Simulation summary

- Zn4SnSiO8 (space group I-4, tetragonal), gallium-on-zinc substitution (GaZn), 1 out of 8: MACE-MPA-0+D3(BJ) (machine-learned potential) energy of substitution -0.47 eV
- fluorite ceric oxide: r²SCAN volume per atom 13.4 Å³ per atom; vs observed: volume 13.18 Å³/atom (298 K, diffraction)
- TiSnO4 (space group Cmmm): GGA-PBE computed largest energy gap near the Fermi level 1.774 eV, computed E_LUMO − E_HOMO 1.774 eV
- Cd2PI(11-20) slab (space group P3m1, trigonal), 6.5 Å thick: PET-MAD-S 1.6 (machine-learned potential) γ_surf 0.31 J/m²
- Ta6Mo (space group C2/m), (001) surface, 14.5 Å film: GGA-PBE average DOS within approximately ±0.2 eV of the Fermi level 1.063 states/eV per atom
- Cd4Hg2SeSTe4 (space group C2, monoclinic): r²SCAN S–neighbour distance averaged over the 4 closest atoms 2.610 angstrom, Se–neighbour distance averaged over the 4 closest atoms 2.712 angstrom
- BaPbS2(11-20) slab (space group R-3m, rhombohedral), 6.5 Å thick: GGA-PBE ionization potential 3.50 eV
- O'3-sodium nickel dioxide(100) slab, 7.5 Å thick: HSE03 largest single-site spin moment (m_max) 0.911 μB
- tetragonal diplatinum silicide(101) slab, 13.1 Å thick: GGA-PBEsol γ_surf 1.52 J/m²
- Ga2NAs (space group P3m1, trigonal): GGA-PBE average DOS within approximately ±0.4 eV of the Fermi level 0.102 states/eV per atom
- TaWS4 (space group P-6m2), neutral W vacancy, 24-atom cell: GGA-PBE average DOS within approximately ±0.4 eV of the Fermi level 0.631 states/eV per atom
- In2As3Sc3N8 (space group Pm, monoclinic): SevenNet-l3i5 (machine-learned potential) volume per atom 15.4 Å³ per atom
- Ga2AlBi3 (space group P3m1), neutral Bi-on-Ga antisite (site 2 of 2), 24-atom cell: GGA-PBE average outward breathing displacement of the defect's nearest neighbours 0.278 angstrom, greatest distance moved by any host atom 0.285 angstrom
- MnZnSe2 (space group P3m1, trigonal): LDA largest single-site spin moment (m_max) 4.716 μB
- ZrTiSe3Te (space group Pm), Hf substituting for Ti, 1 in 4: r²SCAN+D3(BJ) average DOS within approximately ±0.4 eV of the Fermi level 0.250 states/eV per atom
- HfSSe (space group P3m1, trigonal), sheet, 3L: GGA-PBE (remark: doubtful) ionization potential 5.80 eV
- ZrPtS2Se2 (space group Pm, monoclinic): r²SCAN+D3(BJ) lattice constant a 5.953 angstrom, lattice parameter b 3.672 angstrom, unit-cell parameter c 6.039 angstrom, ρ_calc 6.397 g/cm³, average nearest-neighbor distance 2.469 angstrom, lattice angle β of the conventional cell 91.97 deg
- TiAu, (110) film, thickness ~7 Å, Pt replacing the outermost Au atoms: LDA (remark: doubtful) work function Φ 3.92 eV
- Hf2ZrSe6 (space group C2/m, monoclinic), sheet, 1L: HSE06@PBE computed Eg 1.25 eV
- MnP-type platinum monogermanide (space group Pnma, orthorhombic): r²SCAN (remark: doubtful: it includes the strain energy of another functional's geometry) ΔHf -0.48 eV per atom; vs observed: formation enthalpy -90.79 kJ/mol (direct synthesis calorimetry)
- InGa2Al3N6 (space group Cm), neutral In-on-Ga antisite (site 2 of 2), 36-atom cell: GGA-PBE average outward breathing displacement of the defect's nearest neighbours 0.151 angstrom, greatest distance moved by any host atom 0.162 angstrom
- ordered NbAs0.5P0.5 (space group Imm2, orthorhombic): r²SCAN+D3(BJ)-ATM average DOS within approximately ±0.2 eV of the Fermi level 0.157 states/eV per atom, avg. Fermi velocity vF 3.309 10⁵ m/s
- ordered Ta0.5Nb0.5Co2 (space group P-3m1, trigonal): revPBE average DOS within approximately ±0.4 eV of the Fermi level 1.460 states/eV per atom, spin polarization near the Fermi level -9.81 %, largest single-site spin moment (m_max) 0.862 μB
- ordered Mg0.75Zn0.25O(11-20) slab (space group P3m1, trigonal), 6.6 Å thick: GGA-PBE γ_surf 1.20 J/m²